Simulation summary

At the PBEsol level, fluorite calcium fluoride shows a static dielectric constant of 8.0. In the lab, it shows a static permittivity of 6.92 (fluorite, static or low frequency).
According to PBEsol, a freestanding sheet of gallium(II) sulfide (constrained to the GaSe lattice) (remark: without LO-TO splitting) has a highest zone-center phonon of 328 cm⁻¹.
According to PBE, wurtzite silicon carbide has a shear modulus (Hill average) of 185.0 GPa, a Young's modulus (Hill average) of 430.6 GPa, an elastic constant C11 of 494.1 GPa, an elastic constant C12 of 101.1 GPa and an elastic constant C13 of 49.24 GPa. Experiment gives SiC (alpha, P63mc) a shear modulus of 178 GPa (ceramic, 298 K, sintered, >98 wt% SiC, bulk density 3.14-3.18 g/cm3). Experiment gives SiC (α, P63mc) a Young's modulus of 483 GPa (single crystal, whisker, vendor data).
At the LDA level, CdHgNi$_4$O$_8$ (F$\bar{4}$3m, #216) shows a formation energy of -0.99 eV per atom.
At the r²SCAN level, RuCoNiSi$_6$ (P3m1, #156) (under +5.4% shear between [1$\bar{1}$00] and [11$\bar{2}$0]) shows a density of states within about 0.2 eV of the Fermi level of 0.335 states/eV per atom.
According to PBE+D3, chalcopyrite LiInTe2 (I-42d) has a volume of 32.4 Å³ per atom.
According to SevenNet-l3i5 (machine-learned potential), PtPd$_2$RuSi$_4$ (Pm, #6) has a lowest optical phonon at the zone centre (negative if imaginary) of 62.10 cm⁻¹.
According to MACE-MPA-0 (machine-learned potential), Nb$_4$Zn$_3$Al$_6$Si$_3$ (Pmm2, #25) ((010)-plane biaxial strain: -1%) has an energy relative to the unstrained cell of 2.257 meV/atom and a mean in-plane stress, positive in tension of -2.445 GPa.
According to PBEsol, HfTiGe$_2$ (Pmma, #51) (-2.4% [001] uniaxial strain) has a volume of 16.7 Å³ per atom.
At the PBEsol level, Mn2Fe3 (Fmmm) shows a longest distance from Fe to its first shell of neighbours of 2.422 Å.
According to rev-vdW-DF2, InB$_3$N$_4$ (P$\bar{6}$m2, #187) has a volume of 12.1 Å³ per atom.
At the r²SCAN level, InAl3O6 (Cm) shows a hole mass (harmonic mean over directions) of 2.974 m_e.
According to PBE, InGaAlAs$_3$ (Cm, #8) has a calculated smallest direct gap of 0.166 eV.
According to PBEsol, Fe$_2$AsO$_5$ (I4$_1$/amd, #141) (constrained to the Fe$_2$PO$_5$ lattice) (remark: doubtful) has a density of states within about 0.4 eV of the Fermi level of 0.361 states/eV per atom.
At the PET-OMAD-S (machine-learned potential) level, BaIn$_2$ (P4/nmm, #129) shows a lowest optical phonon at the zone centre (negative if imaginary) of 45.96 cm⁻¹.
According to SevenNet-l3i5 (machine-learned potential), VMn$_3$N (Pm$\bar{3}$m, #221) has a longitudinal speed of sound in a polycrystal of 6.279 km/s, a transverse speed of sound in a polycrystal of 3.781 km/s and an elastic Debye temperature of 574.5 K.
At the PBE level, MgY2GeS6 (P-6m2) (at 2 GPa) shows a density of states within about 0.2 eV of the Fermi level of 0.390 states/eV per atom.
According to PET-OMat-S (machine-learned potential), NiCo$_2$As$_2$Cl$_2$ (Cm, #8) (remark: without LO-TO splitting) has a highest zone-center phonon of 297 cm⁻¹.
According to PET-MAD-S 1.6 (machine-learned potential), Co4GeSi3 (R3) has a volume of 10.8 Å³ per atom.
At the PBEsol level, rock-salt LaN (Fm-3m) (-1.2% uniaxial strain along [001]) shows a density of 7.062 g/cm³, a mean distance to the nearest neighbour of 2.593 Å, a shortest distance from N to its first shell of neighbours of 2.593 Å, a longest distance from N to its first shell of neighbours of 2.633 Å and a mean transverse strain of 0.356 %. When unstrained LaN (cubic, Fm-3m) is measured, the density is 6.85 g/cm³ (theoretical (fully dense) density).
According to PBEsol, Au$_2$Pb (Fd$\bar{3}$m, #227) (biaxially strained by +2% in the (001) plane, cell otherwise fixed) (remark: doubtful) has an energy relative to the unstrained cell of 11.31 meV/atom.
At the MACE-MPA-0 (machine-learned potential) level, Na$_2$Li$_2$OS (R3m, #160) shows a volume of 16.0 Å³ per atom.
At the revPBE level, WMoO$_6$ (P4/mmm, #123) shows a formation energy of -1.84 eV per atom.
At the PBEsol level, yttrium niobate (Cmmm, #65) shows a volume of 13.1 Å³ per atom. In experiments on YNbO4 (C2/c), the volume is 12.36 Å³/atom (diffraction).